Na2SiN2 [Ibam]; r2SCAN+rVV10; shear modulus μ: 38 GPa; modulus of elasticity: 98 GPa
MnFe3B4 [Pmc21]; DFT-PBE; mean atomic volume: 8.1 Å³ per atom
CdB₂O₄ (cadmium metaborate) [C2/c]; DFT-HSE06; computed energy gap: 5.15 eV
L10 PtCo; r2SCAN+rVV10; mean atomic volume: 13.2 Å³ per atom [measured: volume = 13.34 Å³/atom (diffraction)]
ThSbN [I4/mmm]; DFT-r2SCAN; formation enthalpy: -1.47 eV atom⁻¹
ordered Ta₀.₅Nb₀.₅Be₂ [Immm]; DFT-r2SCAN; formation enthalpy: -0.22 eV atom⁻¹
CsLaCuTe3 [Cmcm]; r2SCAN+rVV10; magnetic moment per atom: 0.00 μB/atom
Na2Yb7As6 [R-3]; DFT-PBE; maximum local magnetic moment: 0.20 Bohr magnetons; μ_0M: 0.04 T; unsigned degree of spin polarisation at E_F: 81 %; lowest energy among non-FM spin configurations, referenced to FM: 1 meV per magnetic atom
Ac2Ge2F [Cmcm]; DFT-r2SCAN; computed energy gap: 0.00 eV
Ni₂CoSc₃Sb₃ [P3m1]; DFT-r2SCAN; calculated density: 6.68 g/cc; decomposition energy ΔE_d (compound minus competing phases): 42 meV atom⁻¹; atomization energy per atom: 4.61 eV atom⁻¹; Fermi-level density of states: 0.54 per eV per atom
half-Heusler PtScSb [F4̄3m]; DFT-PBE; formation enthalpy: -1.16 eV atom⁻¹
WSrBa₂O₆ [P2₁/c]; DFT-r2SCAN; computed energy gap: 3.41 eV
Al₂Cu₅B₃S₁₀ [C2]; DFT-PBE; calculated density: 3.76 g/cc; decomposition energy ΔE_d (compound minus competing phases): 28 meV atom⁻¹; atomization energy per atom: 4.20 eV atom⁻¹
LuPbO₂Br [Cmcm]; DD-r2SCANH with spin-orbit coupling; E_g^dir − E_g (DD-r2SCANH): 1.11 eV
π-lutetium borate; PBE0; magnetic moment per atom: 0.00 μB/atom
Ca₇N₁₀ [C2/m]; DFT-r2SCAN; calculated density: 2.92 g/cc; decomposition energy ΔE_d (compound minus competing phases): 37 meV atom⁻¹; atomization energy per atom: 4.37 eV atom⁻¹; Fermi-level density of states: 0.30 per eV per atom
epsilon-molybdenum trioxide; r2SCANh; formation enthalpy: -2.00 eV atom⁻¹ [measured: MoO3 (Pnma): formation enthalpy = -1.95 eV/atom]
CdTl₂SiTe₄ [I4̄2m]; HSEsol; formation enthalpy: -0.33 eV atom⁻¹
SiOS [Cmc21]; DFT-HSE06; computed E_g (direct): 5.74 eV
α-quartz GeO2 [P3121], no spin; DFT-r2SCAN; formation enthalpy: -1.74 eV atom⁻¹ [measured: GeO2 (P3121): formation enthalpy = -550 kJ/mol (298 K, thermochemical tables)]
Cu₄Ta₅Si₄ [I4/m]; DFT-PBE; mean atomic volume: 14.4 Å³ per atom
PbLuCuS3 [R3m]; r2SCAN+rVV10; mean atomic volume: 21.6 Å³ per atom
FeSbO₄ (iron antimonate) [P2₁/c]; r2SCAN+U; calculated density: 6.01 g/cc; decomposition energy ΔE_d (compound minus competing phases): -81 meV atom⁻¹ [measured: FeSbO4 (rutile, P42/mnm): density = 6 g/cm³ (powder)]
Co₂FeP [I4̄]; DFT-r2SCAN; calculated density: 7.75 g/cc; decomposition energy ΔE_d (compound minus competing phases): 89 meV atom⁻¹; atomization energy per atom: 4.67 eV atom⁻¹; Fermi-level density of states: 0.45 per eV per atom